Calculated properties

B1 potassium iodide / r²SCAN+rVV10 / average volume per atom: 43 Å3/atom; vs measured: volume 44.09 Å³/atom (diffraction)
CrTcOF5·4H2O (111) surface in P2_1 / r²SCAN+U+rVV10 (remark: may be polar) / surface energy per unit area: 0.7 J/m²
ZrCo2Si2 in I4/mmm / revTPSS / net magnetic moment μ: 0.0 μ_B/atom
Cd3Zn2TeSe4 in P1 / HSE06+D3 / computed band-gap energy: 1.8 eV
ZrSnO4 in Cmmm / G₀W₀@r²SCAN, before the exciton / one-shot GW bandgap before subtracting the exciton binding energy: 4.36 eV
FeAu3 in P4/mmm, (111) surface / DFT-r2SCAN / WF: 5.0 eV
gadolinium orthogallate (GdGaO3) in Pnma / PET-OMat corrected by r²SCAN, by classical dynamics at 300 K / linear thermal expansion coefficient at room temperature from molecular dynamics with a DFT-corrected potential: 10.3 ppm/K
TiMoB2 in Amm2 / DFT-r2SCAN / net magnetic moment μ: 0.0 μ_B/atom
L21 ScPt2In / r²SCAN+rVV10 / shear modulus of elasticity: 28.6 GPa / modulus of elasticity: 81.1 GPa
NiMnSc2O6 in R3 / r²SCAN+U / maximum magnetic moment on an individual atom: 2.66 Bohr magnetons / μ_0M_s: 0.00 T / energetic preference for ferromagnetism over the lowest-lying alternative ordering: -3 meV per magnetic atom
MnAl2Si in P6_3/mmc / OFR2 / crystallographic density D_x: 4.21 g/cc / DOS at the Fermi level: 0.42 per eV per atom
YFe5B2 in Immm / DFT-r2SCAN / crystallographic density D_x: 6.87 g/cc / E_compound − E_competing phases: 27 meV atom⁻¹ / cohesive energy: 5.19 eV atom⁻¹ / DOS at the Fermi level: 0.37 per eV per atom
Zr3NbSe8 in R-3m / r²SCAN+rVV10 / average volume per atom: 25 Å3/atom
RbMnVO4 in P63 / r²SCAN+rVV10 / shear modulus of elasticity: 12 GPa / modulus of elasticity: 33 GPa
MgGeN2 in I-42d / DFT-r2SCAN / average volume per atom: 12 Å3/atom
weberite-type Na2Te2O7 (010) surface / DFT-r2SCAN / surface energy per unit area: 0.9 J/m²